Calculated properties

compound  symmetry  system  experiment  functional  result
tetragonal C2 Co1 La1  P4/nmm  using the ScCoC$_{2}$ cell parameters  -  revTPSS  DOS within ~0.2 eV of E$_{F}$ 0.372 states/eV per atom
CaRhPtSi2  I-4m2  -  -  PBEsol  DOS within ~0.2 eV of E$_{F}$ 0.452 states/eV per atom
AgGaS2  R-3m  +0.75% shear strain between [11-20] and [1-100]  -  PBEsol  strain energy per atom 0.039 meV atom⁻¹; σ$_{shear}$ 0.243 GPa
Hf2FePtSb2  I-42d  -  -  r2SCAN+rVV10  E$_{form}$ -0.75 eV per atom
orthorhombic Ag1 Cu4 Ga2 Li1 S8  Amm2  at 15 gigapascals  -  LDA  DOS within ~0.4 eV of E$_{F}$ 0.509 states/eV per atom
Sc2MnCuSi4  Amm2  -  -  BEEF-vdW  average volume per atom 14.6 Å3/atom
Sr3N2  C2/m  -  -  r2SCAN  shortest N nearest-neighbour distance 2.492 Å; largest N–ligand distance in the first coordination shell 2.943 Å
monoclinic Ge1 Si3 Ti1 Zr1  C2  uniaxial strain ε = +1.2% along [001]  -  LDA  average volume per atom 15.3 Å3/atom
cubic Mg1 Pt1 Rh1 Sc1  F-43m  -  -  PBEsol  average volume per atom 15.7 Å3/atom
WC  P4/nmm  +1.5% biaxial strain in the (100) plane  unstrained WC (P-6m2): volume = 10.38 Å³/atom (300 K, diffraction)  r2SCAN  average volume per atom 10.7 Å3/atom
monoclinic F6 Fe1 Ga1 In1  C2  udud magnetic order  -  PBEsol  maximum local spin moment 3.384 μB; relative energy ΔE (FM start = 0) 0.312 meV per Fe atom
tetragonal Ga1 Mg4 Sn5  P4/mmm  uniaxial strain ε = +3% along [110]  -  MS-PBEl  reflectivity at 589 nm 74.04 %; refractive index at 589 nm 2.529; extinction coefficient κ (λ = 589 nm) 5.149; refractive index at 193 nm 0.204; extinction coefficient κ (λ = 193 nm) 1.966